Within r²SCAN, neutral germanium on the calcium site in ZnCu₄Ca₂Ge₃ (P4̄m2, no. 115) (relative to the pure elements, supercell of 30 atoms) is found to have a formation energy of 3.36 eV.
A neutral vacant barium site (site 1 of 3) in Ca₄Sr₄Ba₅ (P1̄, no. 2) (26-atom host supercell) was studied in HISS, where its density of states within about 0.4 eV of the Fermi level equals 1.161 states/eV per atom.
Within r2SCAN-L, CrK₂FrO₄ (I4̄2m, no. 121) is found to have a largest spin moment on one atom of 0.848 μB.
the LuCsTe₂ (112̄0) surface (P6₃/mmc, no. 194) (11.0 Å thick film) was studied in r²SCAN, where its surface energy equals 0.40 J/m2.
Within MS-B86bl, Nb₄BC₇ (P6̄m2, no. 187) is found to have a volume of 9.1 Å³/atom.
Hg₃Ce (P6₃/mmc, no. 194) was studied in GGA-PBEsol, where its density of states within about 0.2 eV of the Fermi level equals 2.701 states/eV per atom, its spin polarisation near the Fermi level equals 67.93 % and its largest spin moment on one atom equals 0.722 μB.
the Ti₂NiO₅ (001) surface (Cmcm, no. 63) (4.9 Å thick film) was studied in r2SCAN+rVV10, where its largest spin moment on one atom equals 1.663 μB.
A sheet of Ga₂Se₅ (C2/m, no. 12) (2-layer-thick film) was studied in r2SCAN+D4, where its electron affinity equals 3.89 eV.
Within PET-OMAD-S (machine-learned potential), ordered NbW₀.₈Mo₀.₂ (P4/mmm, no. 123) is found to have a lowest optical phonon at the zone centre (negative if imaginary) of 42.52 cm⁻¹.
Within vdW-DF2, the ordered Mg₀.₄Cd₀.₄Zn₀.₂S (100) surface (Imm2, no. 44) (8.0 Å thick film) (remark: doubtful: it includes the strain energy of another functional's geometry) is found to have a surface energy of 0.54 J/m2.
In experiments on PtEr (Pnma), the formation enthalpy is -237 kJ/mol (powder, direct synthesis calorimetry). PtEr (Pnma, no. 62) was studied in r²SCAN, where its formation energy equals -1.54 eV/atom.
A neutral vacant bromine site in ordered K₀.₅Na₀.₅HgBr₃ (R3̄, no. 148) (40-atom host supercell) was studied in LDA, where its calculated widest gap near the Fermi level equals 1.316 eV and its calculated gap between filled and empty levels equals 0.096 eV.
PdTiZr (I4mm, no. 107) was studied in MACE-MPA-0 (machine-learned potential), where its formation energy equals -0.46 eV/atom.
Within HSE, a chlorine atom occupying a bromine lattice site in a sheet of ZrS₂Br₂ (dopant: Cl, 3.57%) is found to have a height between the outermost atoms of 3.979 Å, a mean distance from the doped site to its 2 nearest neighbours of 2.616 Å and a change in area per atom of -0.245 %.
Within vdW-DF2, the Pd₃Tl₂Se₄ (001) surface (Fmmm, no. 69) (12.0 Å thick film) (remark: doubtful: it includes the strain energy of another functional's geometry) is found to have a surface energy of 0.16 J/m2.
Within TASK, a sheet of HfTeHI (R3m, no. 160) (2-layer-thick film) is found to have a mean electron effective mass of 1.37 m_e.
Within HSE, a copper atom occupying a zinc lattice site in orthorhombic perovskite ZnGeO₃ (1-in-8 replacement) is found to have a calculated widest gap near the Fermi level of 3.692 eV, a calculated gap between filled and empty levels of 3.692 eV, a net spin moment of the cell of 1 μB and a largest spin moment on one atom of 0.767 μB.
Within r2SCAN+rVV10, Ga substituting for V in VSnS2Se2 (P-3m1) (1 in 4) is found to have a lattice constant a of 3.584 Å, a lattice constant c of 12.05 Å, a mean distance from the doped site to its 6 nearest neighbours of 2.583 Å and a change in volume per atom of 1.671 %.
Within HSE, Pt substituting for W in scheelite SrWO4 (I41/a) (25% Pt) is found to have a lattice constant c of 11.63 Å, a mean distance from the doped site to its 4 nearest neighbours of 1.900 Å and a change in volume per atom of -3.943 %.
Within WC, Hf2ZrTiGe4O16 (Pmm2) (remark: doubtful: it includes the strain energy of another functional's geometry) is found to have an energy of mixing from HfTiGe2O8 and HfZrGe2O8 in the Imm2 structure of 4.410 meV/atom.
A lithium atom occupying a copper lattice site (site 1 of 3) in AlCu₃Ca₄ (Pmm2, no. 25) (1-in-12 replacement) was studied in r²SCAN, where its lattice constant a equals 4.240 Å, its lattice constant b equals 4.367 Å, its lattice constant c equals 10.90 Å, its mean distance from the doped site to its 2 nearest neighbours equals 2.584 Å and its change in volume per atom equals 1.561 %.
Within SevenNet-l3i5 (machine-learned potential), ordered In₀.₆Al₀.₂Ga₀.₂P (Pm, no. 6) is found to have a volume of 24.1 Å³/atom.
Within GGA-PBEsol, a neutral boron interstitial defect in Rh₃Ti₂Mg (P4/mmm, no. 123) (24-atom host supercell) is found to have a density of states within about 0.4 eV of the Fermi level of 0.616 states/eV per atom.
Within LDA, a neutral vacant cesium site (9-fold site) in SnCs₃PSe₇ (P1̄, no. 2) (relative to the pure elements, supercell of 24 atoms) (remark: doubtful: it includes the strain energy of another functional's geometry) is found to have a formation energy of 3.89 eV.